Simulation summary

compound, space group, system, lab value, theory, result
bcc lithium metal, -, P = 1 GPa, Li (Im-3m) at ambient pressure: plasma energy = 6.4 eV (by fitting optical data), PBE, "near-Fermi-level density of states (DOS, window half-width ≈ 0.2 eV) 0.472 states/eV per atom; ⟨v_F⟩ 8.349 10⁵ m/s; directionally averaged bare plasma frequency 6.862 eV; direction-averaged ρλ 9.042 10⁻¹⁶ Ω m²"
hexagonal lanthana, P-3m1, "(0001) biaxial strain, ε = -1.2%", "unstrained La2O3 (P-3m1): density = 6500 kg/m³; unstrained La2O3 (hexagonal, P-3m1): a = 3.937, c = 6.13 Å", PBEsol, a 3.858 angstrom; lattice constant c 6.129 angstrom; density ρ 6.849 g/cm3; nearest-neighbor distance averaged over all atoms 2.400 angstrom; minimum first-shell distance around O 2.328 angstrom; largest O–ligand distance in the first coordination shell 2.689 angstrom
c-boron arsenide, -, -, -, PBEsol, directionally averaged hole effective mass (harmonic mean) 0.230 m₀
wurtzite aluminum phosphide, P6₃mc, -, -, PBE, directionally averaged hole effective mass (harmonic mean) 0.448 m₀